crystal; symmetry; system; functional; remark; result; experimental value
TaVN₂; No. 187; at 12 GPa; PBEsol; -; electronic DOS in a window of about ±0.2 eV centered on the Fermi energy 0.094 states/eV per atom; -
rhombohedral bismuth iron oxide; No. 161; at 3 GPa; r2SCAN; -; highest spin moment of any atom 3.961 Bohr magnetons; BiFeO3 (R3c): ordered moment 3.9 μB (for Fe, give or take 0.2, including the spin that spreads onto neighbouring oxygen, at 5 K, by inelastic neutron scattering, on a single crystal)
Mg₂ZnO₃; No. 139; +1.5% biaxial strain in the (001) plane; PBEsol; -; "minimum optical phonon frequency ω_min at the Γ point (imaginary modes negative) 153.6 1/cm; one-third of the trace of the high-frequency dielectric tensor 3.873; zero-frequency electronic refractive index (directional average) 1.968; ne − no -0.043"; -
CdNi₂O₄; No. 227; no spin; WC; doubtful: it includes the strain energy of another functional's geometry; ΔE relative to the ferromagnetic (FM) start 84.71 meV per Ni atom; -
In2GaAlO6; R3; -3% biaxial strain in the (0001) plane; PBEsol; -; (0001) out-of-plane strain 2.569 %; -
CdZnO₂; No. 156; -1% uniaxial strain along [0001]; PBE; doubtful: so small a gap may close between the k-points; calculated VBM–CBM gap 0.0 eV; -
copper scandium oxide; No. 160; at 1.5 GPa; PET-MAD-S 1.6 (machine-learned potential); -; volume 12 Å³ per atom; CuScO2 (P63/mmc) at ambient pressure: volume 12.79 Å³/atom (300 K, diffraction)
rhombohedral cesium trichlorogermanate; -; -0.75% biaxial strain in the (0001) plane; r2SCAN; -; calculated direct band gap 2.369 eV; -